formula & space group & case & method & remark & result & measured \\
\hline
Cr$_{2}$CN & P4/mmm & - & r2SCAN+rVV10 & - & density of states within about 0.4 eV of the Fermi energy 0.480 states/eV per atom; highest spin moment of any atom 2.511 Bohr magnetons & - \\
rutile TiO$_{2}$ & - & +0.5% biaxial strain in the (001) plane & DFT (PBEsol) & - & lattice parameter along the a axis 4.617 angstrom; unit-cell edge length c 2.933 angstrom; density 4.242 g cm⁻³; avg. NN distance r$_{NN}$ 1.944 angstrom; shortest O nearest-neighbour distance 1.944 angstrom; longest O bond length in the first coordination shell 1.989 angstrom & unstrained TiO2 (rutile, P42/mnm): a = 4.592 Å (ceramic, XRD), density 4.3 g/cm³ (298 K) \\
Au$_{2}$Cu$_{2}$InBi & I4mm & - & MACE-MPA-0 (machine-learned potential) & - & Hill-averaged shear modulus G$_{H}$ 18.80 GPa; VRH-averaged elastic modulus E 52.07 GPa; second-order elastic constant C$_{11}$ 95.12 GPa; second-order elastic constant C$_{12}$ 57.28 GPa; second-order elastic constant C$_{13}$ 68.07 GPa; second-order elastic constant C$_{33}$ 104.4 GPa & - \\
Mg3ZnS2Se2 & I4/mmm & +2.25% uniaxial strain along [100] & DFT (PBE) & - & unit-cell edge length c 10.68 angstrom; density 3.885 g cm⁻³; avg. NN distance r$_{NN}$ 2.643 angstrom; shortest Se nearest-neighbour distance 2.649 angstrom; longest Se bond length in the first coordination shell 2.724 angstrom; mean transverse strain ε$_{trans}$ -0.542 % & - \\
Si$_{3}$GeN$_{4}$SeO & P1 & -0.75% biaxial strain in the (100) plane & DFT (r2SCAN) & doubtful & hole conductivity effective mass (directional harmonic mean) 1.876 m_e & - \\
CoPdGe & P4/nmm & - & DFT (r2SCAN) & - & net magnetization 0.3 Bohr magnetons per atom & - \\
Tl$_{2}$SnPbI$_{6}$ & P4/mmm & - & GW (G0W0@PBE) & - & theoretical lowest direct bandgap 0.821 eV & - \\
BaTi2O5 & C2 & -1.2% biaxial strain in the (100) plane & DFT (PBEsol) & - & CBM effective mass 0.94 m_e & - \\
Zn2GaAl3 & Pmmm & at 3 GPa & revPBE & - & mean atomic volume 18 Å^3/atom & - \\
CoCrS$_{2}$Cl$_{2}$ & - & 2D form & PBEsol+U & - & highest spin moment of any atom 3.092 Bohr magnetons & - \\
Li4Cd2SiGeO8 & Pm & - & DFT (PBE) & - & theoretical band gap 2.8 eV & - \\
wurtzite InSb & P63mc & +1% biaxial strain in the (0001) plane & AM05 & - & E(ε) − E(0) 1.986 meV atom⁻¹; avg. in-plane stress (+ = tension) 0.870 GPa & - \\
ordered Sc$_{0.8}$Al$_{0.2}$N & C2/m & - & DFT-LDA & - & E$_{f}$ -2.4 eV/atom & - \\
Zr$_{3}$N$_{2}$O$_{3}$ & Cmc2$_{1}$ & -2.25% biaxial strain in the (001) plane & DFT (PBE) & - & CBM effective mass 1.11 m_e & - \\
ordered AlP$_{0.5}$As$_{0.5}$ & R3m & +1.5% biaxial strain in the (0001) plane & DFT (PBEsol) & - & lattice parameter along the a axis 4.001 angstrom; unit-cell edge length c 19.16 angstrom; density 2.998 g cm⁻³; avg. NN distance r$_{NN}$ 2.405 angstrom; shortest P nearest-neighbour distance 2.373 angstrom; longest P bond length in the first coordination shell 2.421 angstrom & - \\
ordered Ga$_{0.5}$Al$_{0.5}$N & Pmc2$_{1}$ & - & SevenNet-l3i5 (machine-learned potential) & - & E$_{f}$ -1.0 eV/atom & - \\
FeTaO4 & P21/c & +2.4% uniaxial strain along [100], other dimensions held & DFT (PBE) & - & net magnetization 0.0 Bohr magnetons per atom & - \\
PdNi$_{3}$ & Cmmm & -3.6% biaxial strain in the (100) plane & DFT (PBEsol) & - & longest Pd bond length in the first coordination shell 2.632 angstrom; ε$_{zz}$ (z normal to the (100) plane) 3.860 % & - \\
BaAl2SnO6 & I-42m & on the lattice of SrAl2SnO6 & PBE0@PBE & - & theoretical lowest direct bandgap 3.236 eV & - \\
cubic perovskite cesium cadmium fluoride & Pm$\bar{3}$m & (001) in-plane biaxial strain of -2% & DFT (PBEsol) & - & lowest optical-branch frequency at the BZ center (negative for an imaginary mode) 81.13 cm-1 & - \\
LaLu$_{2}$SbO$_{6}$ & R32 & - & DFT (r2SCAN) & doubtful: it includes the strain energy of another functional's geometry & E$_{f}$ -3.2 eV/atom & - \\
WAs & P6$_{3}$mc & - & DFT (PBE) & - & density of states within about 0.2 eV of the Fermi energy 0.984 states/eV per atom & - \\
GeSi$_{2}$ & P3m1 & - & DFT (PBE) & - & bulk modulus 79 GPa & - \\
InAuSb$_{2}$ & P3m1 & - & PET-OMat-S (machine-learned potential) & - & second-order elastic constant C$_{44}$ 5.48 GPa & - \\